CdCu₂GeTe₂S₂ in C2, No. 5 was studied in GW (G0W0 from r²SCAN), where its computed smallest valence-to-conduction band separation at the same k-point equals 0.96 eV, its bandgap calculated with spin–orbit coupling (SOC) equals 0.92 eV and its computed spin-orbit-corrected direct band-gap energy equals 0.92 eV.
Within GW (G0W0 from HSE06), HgCu₂GeSeS₃ in Cm, No. 8 is found to have a computed smallest valence-to-conduction band separation at the same k-point of 1.16 eV, a bandgap calculated with spin–orbit coupling (SOC) of 1.15 eV and a computed spin-orbit-corrected direct band-gap energy of 1.15 eV.
Within GW (G0W0 from r²SCAN), KCuHfS3 in Cmcm is found to have a computed smallest valence-to-conduction band separation at the same k-point of 1.98 eV, a bandgap calculated with spin–orbit coupling (SOC) of 1.94 eV and a computed spin-orbit-corrected direct band-gap energy of 1.98 eV. When it is measured, the optical gap is 1.7 eV (roughly, at an unstated temperature, by diffuse reflectance, on a powder).
iridarsenite (iridium diarsenide) (on the r2SCAN structure) was studied in G0W0 from PBE, where its computed smallest valence-to-conduction band separation at the same k-point equals 1.24 eV.
Within HSE06, Pu₂LiN₃ in Immm, No. 71 is found to have a computed smallest valence-to-conduction band separation at the same k-point of 1.28 eV.
SrCu2O2 in I41/amd (on the r2SCAN structure) was studied in G0W0 from PBE, where its computed smallest valence-to-conduction band separation at the same k-point equals 3.19 eV. When SrCu2O2 (I41/amd) is measured, the band gap is 3.3 eV (298 K).
Within G0W0 from HSE06, B1 ytterbium monotelluride (on the HSE06 structure) is found to have a computed smallest valence-to-conduction band separation at the same k-point of 2.41 eV.
ThOSe (thorium oxyselenide) in P4/nmm, No. 129 (on the r2SCAN structure) was studied in G0W0 from PBE, where its computed smallest valence-to-conduction band separation at the same k-point equals 1.90 eV. In experiments on it, the band gap is 1.65 eV (single crystal, single-crystal optical absorption).
Within GW (G0W0 from HSE06), Ag2HgSnSeS3 in Cm is found to have a computed smallest valence-to-conduction band separation at the same k-point of 1.18 eV, a bandgap calculated with spin–orbit coupling (SOC) of 1.18 eV and a computed spin-orbit-corrected direct band-gap energy of 1.18 eV.
CuLa₃GeSe₇ in P6₃, No. 173 was studied in GW (G0W0 from r²SCAN), where its computed smallest valence-to-conduction band separation at the same k-point equals 2.42 eV, its VBM quasiparticle weight Z equals 0.75, its QP renormalization factor Z_CBM equals 0.78, its bandgap calculated with spin–orbit coupling (SOC) equals 2.30 eV and its computed spin-orbit-corrected direct band-gap energy equals 2.36 eV. When it is measured, the band gap is 2.0 eV (hexagonal, approximate value).
Ag₂GeS₃ in Cmc2₁, No. 36 (on the r2SCAN structure) was studied in G0W0 from r²SCAN, where its computed smallest valence-to-conduction band separation at the same k-point equals 1.99 eV. In experiments on it, the smallest direct gap is 2.13 eV (powder, UV-vis diffuse reflectance).
Within HSE06, PtBaIO₆ in P312, No. 149 is found to have a computed smallest valence-to-conduction band separation at the same k-point of 1.36 eV.
Within GW (G0W0 from r²SCAN), RhCaF₆ in R-3, No. 148 is found to have a computed smallest valence-to-conduction band separation at the same k-point of 2.46 eV, an absolute energy difference between the majority- and minority-spin CBMs of 2.55 eV, a VBM quasiparticle weight Z of 0.59 and a QP renormalization factor Z_CBM of 0.57.
SnCdAg₂Se₃S in Cm, No. 8 was studied in GW (G0W0 from HSE06), where its computed smallest valence-to-conduction band separation at the same k-point equals 1.26 eV, its bandgap calculated with spin–orbit coupling (SOC) equals 1.23 eV and its computed spin-orbit-corrected direct band-gap energy equals 1.23 eV.
Within HSE06, CoFr₂Cl₅ in I4mm, No. 107 is found to have a computed smallest valence-to-conduction band separation at the same k-point of 2.01 eV and a bandgap calculated with spin–orbit coupling (SOC) of 1.68 eV.
Within GW (G0W0 from r²SCAN), Ag2GeTeO6 in R3 is found to have a computed smallest valence-to-conduction band separation at the same k-point of 2.70 eV, a bandgap calculated with spin–orbit coupling (SOC) of 2.65 eV and a computed spin-orbit-corrected direct band-gap energy of 2.66 eV.